Calculated properties

At the r²SCAN+rVV10 level, C12H36Cl12O6S6Tc3 (P-1) shows a unit-cell parameter a of 8.567 angstrom, a length of lattice vector b of 8.805 angstrom, a c lattice constant of 13.69 angstrom, a density of 1.997 g/cm3, a ⟨dNN⟩ of 1.408 angstrom and a distance from chlorine to the closest atom in its first coordination shell of 2.307 angstrom. In experiments on it, a = 8.703, b = 8.968, c = 13.901 Å (200 K, X-ray diffraction, on the paper's own axes).
According to r²SCAN+D3(BJ), 1T-niobium(IV) selenide (+2.4% uniaxial strain parallel to [1-100]) has a unit-cell parameter a of 3.541 angstrom, a c lattice constant of 6.210 angstrom, a density of 6.270 g/cm3, a ⟨dNN⟩ of 2.601 angstrom, a distance from niobium to the closest atom in its first coordination shell of 2.601 angstrom and a longest Nb bond length in the first coordination shell of 2.612 angstrom. Measurements on unstrained NbSe2 (CdI2 type, P-3m1) find a = 3.53, c = 6.29 Å (listed with 1050 C). Measurements on unstrained NbSe2 (hexagonal, P63/mmc) find a density of 6.3 g/cm³ (298 K).
According to r²SCAN, W3MoO12 (Pmm2) (pressure: 12 GPa) has a unit-cell parameter a of 5.235 angstrom, a length of lattice vector b of 10.47 angstrom, a c lattice constant of 3.850 angstrom, a density of 6.602 g/cm3, a ⟨dNN⟩ of 1.806 angstrom and a distance from tungsten to the closest atom in its first coordination shell of 1.755 angstrom.
At the GGA-PBEsol level, ZrRuMnAl (F-43m) shows a unit-cell parameter a of 6.180 angstrom, a density of 7.715 g/cm3, a ⟨dNN⟩ of 2.676 angstrom, a distance from aluminum to the closest atom in its first coordination shell of 2.676 angstrom and a longest Al bond length in the first coordination shell of 2.676 angstrom.
According to r²SCAN, BaSr2Ti3O9 (P-3m1) (+0.8% biaxial strain in the (0001) plane) has a unit-cell parameter a of 5.621 angstrom, a c lattice constant of 6.793 angstrom, a density of 5.361 g/cm3, a ⟨dNN⟩ of 2.136 angstrom, a distance from barium to the closest atom in its first coordination shell of 2.811 angstrom and a longest Ba bond length in the first coordination shell of 2.813 angstrom.
According to r²SCAN+D3(BJ), HfTa2S2Se4 (P3m1) has a unit-cell parameter a of 3.471 angstrom, a c lattice constant of 19.63 angstrom, a density of 7.465 g/cm3, a ⟨dNN⟩ of 2.579 angstrom, a distance from sulfur to the closest atom in its first coordination shell of 2.540 angstrom and a longest S bond length in the first coordination shell of 2.541 angstrom.
At the GGA-PBEsol level, Ni5Si (Pmmn) (ferromagnetic order) shows a unit-cell parameter a of 3.487 angstrom, a length of lattice vector b of 7.294 angstrom, a c lattice constant of 4.884 angstrom, a density of 8.597 g/cm3 and a ⟨dNN⟩ of 2.420 angstrom.
At the HSE06+D3 level, Ga7AlTeSe7 (P3m1) (-1% uniaxial strain along [1-100]) shows a unit-cell parameter a of 3.772 angstrom, a c lattice constant of 33.20 angstrom, a density of 4.823 g/cm3, a ⟨dNN⟩ of 2.461 angstrom, a distance from tellurium to the closest atom in its first coordination shell of 2.586 angstrom and a longest Te bond length in the first coordination shell of 2.590 angstrom.
At the r²SCAN level, TiMoInC (P63mc) shows a unit-cell parameter a of 3.104 angstrom, a c lattice constant of 14.04 angstrom, a density of 7.673 g/cm3 and a ⟨dNN⟩ of 2.325 angstrom.
According to HSE, Al2GeS (I-42d) (at 2 GPa) has a unit-cell parameter a of 5.512 angstrom, a c lattice constant of 11.22 angstrom, a density of 3.092 g/cm3, a ⟨dNN⟩ of 2.399 angstrom, a distance from sulfur to the closest atom in its first coordination shell of 2.397 angstrom and a longest S bond length in the first coordination shell of 2.397 angstrom.
According to r²SCAN, Hf3MoN3 (R3m) (pressure: 1.5 GPa) has a unit-cell parameter a of 3.121 angstrom, a c lattice constant of 31.46 angstrom, a density of 12.64 g/cm3, a ⟨dNN⟩ of 2.206 angstrom, a distance from hafnium to the closest atom in its first coordination shell of 2.187 angstrom and a longest Hf bond length in the first coordination shell of 2.280 angstrom.
According to r²SCAN, Zr3Ti3Sn2Si (P-62m) has a unit-cell parameter a of 7.288 angstrom, a c lattice constant of 3.877 angstrom, a density of 6.359 g/cm3 and a ⟨dNN⟩ of 2.721 angstrom.
According to r²SCAN, beta-mercuric sulfide (-1.2% uniaxial strain parallel to [111]) has a unit-cell parameter a of 5.930 angstrom, a density of 7.412 g/cm3, a ⟨dNN⟩ of 2.567 angstrom, a distance from sulfur to the closest atom in its first coordination shell of 2.567 angstrom, a longest S bond length in the first coordination shell of 2.571 angstrom and a mean lateral strain ε_lat of 0.389 %. Experimentally, unstrained HgS (sphalerite, F-43m) has a = 5.852 Å (298 K). Experimentally, unstrained HgS (β, F-43m) has a density of 7730 kg/m³ (298 K).
According to GGA-PBEsol, FeCo4Cu3 (Pmmm) has a unit-cell parameter a of 3.496 angstrom, a length of lattice vector b of 3.575 angstrom, a c lattice constant of 6.947 angstrom, a density of 9.223 g/cm3, a ⟨dNN⟩ of 2.460 angstrom and a distance from iron to the closest atom in its first coordination shell of 2.469 angstrom.
According to r²SCAN, H4Pb2CuO4Cl2 (P4mm) has a unit-cell parameter a of 5.871 angstrom, a c lattice constant of 5.512 angstrom, a density of 5.392 g/cm3 and a ⟨dNN⟩ of 1.506 angstrom. In the lab, it shows a = 5.869, c = 5.495 Å (diaboleite, X-ray powder diffraction) and a density of 5.41 g/cm³ (diaboleite, calculated from unit cell, X-ray).
At the r²SCAN level, Nb4Mo2Si3Ge (Amm2) shows a unit-cell parameter a of 3.546 angstrom, a length of lattice vector b of 9.366 angstrom, a c lattice constant of 9.361 angstrom, a density of 7.696 g/cm3 and a ⟨dNN⟩ of 2.525 angstrom.
According to r²SCAN, Sc3IrO6 (R-3) (+0.5% biaxial strain in the (0001) plane) has a unit-cell parameter a of 8.924 angstrom, a c lattice constant of 10.34 angstrom, a density of 5.913 g/cm3, a ⟨dNN⟩ of 2.067 angstrom, a distance from iridium to the closest atom in its first coordination shell of 2.061 angstrom and a longest Ir bond length in the first coordination shell of 2.095 angstrom.
According to r²SCAN, lutetium(III) oxide (Cmcm) ((010) plane strained biaxially by -3%) has a unit-cell parameter a of 3.078 angstrom, a length of lattice vector b of 10.72 angstrom, a c lattice constant of 7.366 angstrom, a density of 10.88 g/cm3, a ⟨dNN⟩ of 2.184 angstrom and a distance from lutetium to the closest atom in its first coordination shell of 2.145 angstrom. In experiments on unstrained Lu2O3 (Ia-3), the density is 9.4 g/cm³ (powder).
At the r²SCAN level, Sn6Ge5Si5 (P3m1) ((0001) plane strained biaxially by +2%) shows a unit-cell parameter a of 4.276 angstrom, a c lattice constant of 27.38 angstrom, a density of 4.656 g/cm3, a ⟨dNN⟩ of 2.553 angstrom, a distance from silicon to the closest atom in its first coordination shell of 2.380 angstrom and a longest Si bond length in the first coordination shell of 2.629 angstrom.
At the r²SCAN level, Ta2MoWSi2C6 (Cm) shows a unit-cell parameter a of 17.78 angstrom, a length of lattice vector b of 3.186 angstrom, a c lattice constant of 5.515 angstrom, a density of 8.605 g/cm3, a ⟨dNN⟩ of 1.979 angstrom and a conventional-cell β of 108.0 degrees.
According to r²SCAN, Lu3O (P63/mcm) has a unit-cell parameter a of 5.978 angstrom, a c lattice constant of 5.552 angstrom, a density of 10.46 g/cm3, a ⟨dNN⟩ of 2.362 angstrom, a distance from lutetium to the closest atom in its first coordination shell of 2.362 angstrom and a longest Lu bond length in the first coordination shell of 2.362 angstrom.
According to GGA-PBEsol, Mn4PAs3 (Pm) has a unit-cell parameter a of 5.336 angstrom, a length of lattice vector b of 3.297 angstrom, a c lattice constant of 5.924 angstrom, a density of 7.574 g/cm3, a ⟨dNN⟩ of 2.306 angstrom and a conventional-cell β of 90.06 degrees.
According to GGA-PBEsol, Ni6IrCo (P4/mmm) has a unit-cell parameter a of 4.995 angstrom, a c lattice constant of 3.511 angstrom, a density of 11.44 g/cm3 and a ⟨dNN⟩ of 2.464 angstrom.
At the r²SCAN level, TcAgF6 (R-3) (remark: doubtful: two programs disagree under PBEsol) shows a unit-cell parameter a of 5.129 angstrom.
At the r²SCAN level, Sr3NiN2O (P4/mmm) shows a unit-cell parameter a of 3.780 angstrom, a c lattice constant of 8.805 angstrom, a density of 4.826 g/cm3, a ⟨dNN⟩ of 2.215 angstrom, a distance from nitrogen to the closest atom in its first coordination shell of 1.748 angstrom and a longest N bond length in the first coordination shell of 1.748 angstrom.
At the r²SCAN level, Co6HfTaTiSi6 (Fmm2) (pressure: 15 GPa) shows a unit-cell parameter a of 5.036 angstrom, a length of lattice vector b of 9.403 angstrom, a c lattice constant of 15.11 angstrom, a density of 8.630 g/cm3, a ⟨dNN⟩ of 2.277 angstrom and a distance from cobalt to the closest atom in its first coordination shell of 2.150 angstrom.
At the r²SCAN level, CaScAl6 (P4/mmm) (-1.5% biaxial strain in the (001) plane) shows a unit-cell parameter a of 4.120 angstrom, a c lattice constant of 8.391 angstrom, a density of 2.878 g/cm3, a ⟨dNN⟩ of 2.900 angstrom, a distance from scandium to the closest atom in its first coordination shell of 2.895 angstrom and a longest Sc bond length in the first coordination shell of 2.914 angstrom.
At the GGA-PBEsol level, GdNiPd3In (R3m) shows a unit-cell parameter a of 5.316 angstrom, a c lattice constant of 12.32 angstrom, a density of 10.74 g/cm3 and a ⟨dNN⟩ of 2.690 angstrom.
At the r²SCAN level, InGa5B2P8 (R3m) shows a unit-cell parameter a of 3.741 angstrom, a c lattice constant of 74.17 angstrom, a density of 4.062 g/cm3, a ⟨dNN⟩ of 2.226 angstrom, a distance from boron to the closest atom in its first coordination shell of 1.955 angstrom and a longest B bond length in the first coordination shell of 1.957 angstrom.
According to HSE, chalcopyrite copper aluminium diselenide (I-42d) (+1% uniaxial strain parallel to [001]) has a unit-cell parameter a of 5.608 angstrom, a c lattice constant of 11.14 angstrom, a density of 4.708 g/cm3, a ⟨dNN⟩ of 2.412 angstrom, a distance from copper to the closest atom in its first coordination shell of 2.446 angstrom and a longest Cu bond length in the first coordination shell of 2.446 angstrom. In experiments on unstrained CuAlSe2 (chalcopyrite, I-42d), a = 5.617, c = 10.92 Å (298 K) and the density is 4.7 g/cm³.
According to r²SCAN, D023 Pd3In ((001) plane strained biaxially by +1%) has a unit-cell parameter a of 4.130 angstrom, a c lattice constant of 15.13 angstrom, a density of 11.17 g/cm3, a ⟨dNN⟩ of 2.796 angstrom, a distance from palladium to the closest atom in its first coordination shell of 2.792 angstrom and a longest Pd bond length in the first coordination shell of 2.920 angstrom.
According to GGA-PBEsol, Na2PdSe2 (Cmc21) has a unit-cell parameter a of 3.694 angstrom, a length of lattice vector b of 10.68 angstrom, a c lattice constant of 11.24 angstrom, a density of 4.645 g/cm3 and a ⟨dNN⟩ of 2.660 angstrom.